Compound; Space group; experimental value; Method; Energy of formation [eV per atom]
tetragonal K3NaSn3Se8; P4/nbm; -; revPBE+D3; -0.8
vacancy-ordered double perovskite Cs2TeBr6; Fm-3m; -; BEEF-vdW; -1.2
beta-FeB; Pnma; formation enthalpy -17 kcal/mol (298 K); r2SCAN; -0.2
hexagonal ErSi2; P6/mmm; -; PET-OMat (a learned potential that was trained on PBE), at its own relaxed structure and not DFT's; -0.5
monoclinic Na2B8O13; P21/c; formation enthalpy -5902.8 kJ/mol (298 K); PBEsol; -2.5
B2 HfRu; -; formation enthalpy -183.6 kJ/mol (calorimetry); LDA; -0.8
BiCdO2Cl; P21/m; -; r2SCAN; -1.4
tetragonal BiOBr; P4/nmm; formation enthalpy -297 kJ/mol; r²SCAN+rVV10; -1.3
LiBa4Ta3O12; P63mc; -; revPBE+D3; -3.0
rutile GeO2; P42/mnm; formation enthalpy -580.1 kJ/mol (298.15 K); r²SCAN+D4; -1.9
monoclinic BaGa4Se7; Pc; -; vdW-DF-cx; -0.9
trigonal Cs3Sb2Br9; P-3m1; -; rev-vdW-DF2; -1.2